Computed values

Compound  Space group  System  Functional  Result  experiment
Bi₂Pd₂Sr  P2₁/m  -  r2SCAN  density ρ 9.34 g/cm^3; energy relative to the most stable decomposition products -21 meV/atom; atomisation energy per atom 3.55 eV atom⁻¹; density of states at the Fermi energy 0.42 per eV per atom  -
calcio-olivine (Ca₂SiO₄)  -  -  r2SCAN  density ρ 2.98 g/cm^3; energy relative to the most stable decomposition products -24 meV/atom; atomisation energy per atom 6.21 eV atom⁻¹  density 2.965 g/cm³ (γ, 298 K)
monoclinic FeUGe  -  (101̄) surface  r2SCAN  WF 4.19 eV  -
Zn₂Na₂Si₂O₇  Ama2  -  r2SCANh  clamped-ion dielectric permittivity ε(∞) 2.63; min. optical phonon freq. (Γ point) 66 cm^-1; maximum phonon frequency ω_max at Γ (with NAC) 1061 cm^-1  -
Al₂ZnSe₂S₂  C2  -  HSE06  calculated bandgap energy 3.47 eV  -
ordered HfSe₁.₅S₁.₅  Pm  -  r2SCAN+rVV10  average volume per atom 22.4 A^3/atom  -
Ta₅B₆  Cmmm  -  the Boltzmann equation for a metal (on r2SCAN's electron-phonon coupling, with PBEsol's spin-orbit correction)  r2SCAN electron mean free path at 300 K, including any spin-orbit correction 10.5 nm; ρph(300 K) from r2SCAN with any SOC correction 13.79 μΩ cm; 300 K resistivity of 8-nm-wide square nanowires from r2SCAN, corrected for spin-orbit interaction where applicable 25.9 μΩ cm; electron Drude lifetime τD at T = 300 K from r2SCAN, with spin–orbit correction if any 14.3 fs; maximum-to-minimum directional resistivity ratio 1.22; ρph(300 K) along the most conductive axis 12.64 μΩ cm  -
Cu₄Nb₅Si₄  I4/m  -  r2SCAN  average volume per atom 14.3 A^3/atom  volume 14.38 Å³/atom (diffraction)